Simulation summary

Calculations on tetragonal AlB2N3 (P-4m2) with HSE06 yield an average volume per atom of 7 Å3/atom.
With r2SCAN, we obtain for tetragonal AlIr2VY (I-4m2) a wavenumber of the lowest-lying optical phonon at the Brillouin zone centre (negative if imaginary) of 109.7 1/cm.
With PET-OMat-S (machine-learned potential), we obtain for Mg2Hg4Se5S (Cm) a polycrystalline transverse sound velocity of 1.568 km s⁻¹ and a θD from the mean sound velocity of 171.3 K.
As measured, GaSb (cubic, F-43m) has a thermal conductivity of 0.33 W/(cm K) (300 K). As measured, GaSb (zincblende, F-43m) has a thermal conductivity of 0.33 W/(cm K) and a thermal conductivity of 0.32 W/(cm K) (single crystal, 300 K). With r2SCAN, we obtain for rhombohedral gallium(III) antimonide (R-3m) a wavenumber of the lowest-lying optical phonon at the Brillouin zone centre (negative if imaginary) of 41.91 1/cm, a mean κ_lat (T = 300 K) of 20.75 W/(m K), a phonon thermal conductivity κph in the plane normal to c at room temperature of 20.89 W/(m K), a lattice thermal conductivity in the c direction at room temperature of 20.49 W/(m K) and a direction-averaged lattice contribution to the thermal conductivity at room temperature with every element isotopically pure of 21.11 W/(m K).
With r²SCAN+D3(BJ), we obtain for orthorhombic Ga2MgN4Sn (Pmm2) a calculated minimum direct band gap of 0.907 eV.
With r2SCAN, we obtain for orthorhombic B4Hf3 (Immm) a ρ of 11.83 g/cm^3, an average nearest-neighbor distance of 2.124 angstrom, a lattice constant a of 3.179 angstrom, a length of lattice vector b of 3.495 angstrom, a c lattice constant of 14.62 angstrom and an average first-shell bond length around the Hf site of 2.536 angstrom.
Calculations on orthorhombic ordered Mg0.5Hg0.25Zn0.25Te0.5Se0.5 (Pmm2) with r2SCAN yield a me* of 0.14 m_0.
Calculations on monoclinic ordered Y2In1.5Ga0.5Se (Pm) (ε_[010] = +2.4%, uniaxial) with PET-OMat-S (machine-learned potential) (remark: without LO-TO splitting) yield a highest phonon wavenumber at q = 0 (without LO–TO splitting) of 212 1/cm.
With PET-OMAD-S (machine-learned potential), we obtain for orthorhombic ordered Al0.6Ga0.4P0.2As0.8 (Imm2) (under 0.5 GPa) (remark: without LO-TO splitting) a highest phonon wavenumber at q = 0 (without LO–TO splitting) of 416 1/cm.
Calculations on trigonal Cl6NaSrTl (P312) with r2SCAN (remark: doubtful) yield a directional harmonic mean hole mass ⟨1/mh*⟩⁻¹ of 1.899 m_0.
Calculations on PdSiS3 (C2/m) (-2.25% uniaxial strain along [010], other dimensions held) with HSE06 yield a calculated energy gap of 2.3 eV.
With evGW@r²SCAN, we obtain for GeSi3 (Cmcm) (-2.25% biaxial strain in the (001) plane) a calculated minimum direct band gap of 0.772 eV.
With r2SCAN, we obtain for Al2AsSb (Pmm2) (remark: without LO-TO splitting) a highest phonon wavenumber at q = 0 (without LO–TO splitting) of 367 1/cm.
With PBEsol, we obtain for trigonal CRuTiV (P-3m1) an elastic modulus C33 of 453.5 GPa, an elastic modulus C44 of 31.10 GPa, a Poisson's ratio from the Hill-averaged bulk and shear moduli of 0.363, a longitudinal wave velocity of the polycrystalline aggregate of 6.779 km s⁻¹, a polycrystalline transverse sound velocity of 3.145 km s⁻¹ and a θD from the mean sound velocity of 464.7 K.
Calculations on tetragonal germanium carbide (P42/mnm) with GFN1-xTB (tight binding) yield a ΔE (vs. R3m phase) of 83.24 meV/atom.
Calculations on orthorhombic Hf4ScTi (Amm2) (+2.4% biaxial strain in (100), no Poisson relaxation) with PET-OMat-S (machine-learned potential) yield an energy difference ΔE with respect to the unstrained lattice of 17.44 meV/atom and an average in-plane normal stress (+ tensile, − compressive) of 5.074 GPa.
When unstrained Fe3Si (Fm-3m) is measured, the ordered moment is 1.2 μB (for Fe). Calculations on Fe3Si (Fm-3m) (-0.8% uniaxial strain along [001]) with HISS yield a density of electronic states g(E) within roughly 0.2 eV on either side of the Fermi level of 0.239 states/eV per atom, a degree of spin polarisation around EF of -10.55 % and a largest atomic spin magnetic moment of 2.988 μ_B.
Calculations on cubic Cr2MnTa (F-43m) (+2.4% biaxial strain in (111), no Poisson relaxation) with LDA yield a density of electronic states g(E) within roughly 0.2 eV on either side of the Fermi level of 0.759 states/eV per atom and a mean Fermi velocity ⟨vF⟩ of 2.267 10⁵ m/s.
With HISS, we obtain for monoclinic As3Ba3In2P (C2) (under 1 GPa) a calculated energy gap of 1.8 eV.
With MS-B86bl, we obtain for hexagonal AuB3 (P-6m2) (lattice fixed to that of IrB3) a density of electronic states g(E) within roughly 0.2 eV on either side of the Fermi level of 0.055 states/eV per atom.
Calculations on rhombohedral I2Pb2Te (R-3m) with optB88-vdW yield a wavenumber of the lowest-lying optical phonon at the Brillouin zone centre (negative if imaginary) of 36.94 1/cm.
Calculations on triclinic Cd2MgS2Se4Zn3 (P1) with WC yield an average volume per atom of 24 Å3/atom.
With PBEsol, we obtain for CaCuAl (P-62m) a wavenumber of the lowest-lying optical phonon at the Brillouin zone centre (negative if imaginary) of 96.49 1/cm, an e-ph resistivity at room temperature (I ∥ ab) of 14.79 uOhm cm, a phonon-limited resistivity along the c axis at room temperature of 16.35 uOhm cm, an e-ph coupling constant of 0.304 and a conduction-electron mean free path at room temperature of 9.815 nm.
With HSEsol+SOC, we obtain for V2CSi (Pmn21) a calculated energy gap of 0.0 eV.
Calculations on TaWMo2P4 (Amm2) with PET-OMat-S (machine-learned potential) yield a K0 of 209 GPa.
Experiment gives NaSbSe2 (Fm-3m) a band gap of 1.3 eV (298 K, approximate). With HSE12s, we obtain for rhombohedral NaSbSe2 (R-3m) a calculated energy gap of 1.1 eV.
With PBEsol, we obtain for monoclinic MgO6Sr2Te (C2/m) a formation enthalpy of -2.4 eV atom⁻¹.
Calculations on Ti3Ir2Pt (P4/mmm) (+2.4% biaxial strain in the (001) plane, other dimensions held) with PET-OMAD-S (machine-learned potential) (remark: without LO-TO splitting) yield a highest phonon wavenumber at q = 0 (without LO–TO splitting) of 278 1/cm.
Calculations on trigonal Ca2O3Sr (P-3m1) with rSCAN yield a calculated minimum direct band gap of 4.266 eV.
With WC, we obtain for cubic IrLiSbSc (F-43m) a me* of 0.71 m_0.
Calculations on monoclinic S4Se2Sn2Zr (Cm) (+1.5% biaxial strain in (010), no Poisson relaxation) with HSE06+D3(BJ) yield a wavenumber of the lowest-lying optical phonon at the Brillouin zone centre (negative if imaginary) of 40.93 1/cm.
With MVS, we obtain for tetragonal ordered Sr0.5Ca0.5O (P4/nmm) (4/4 SL) a calculated energy gap of 4.0 eV.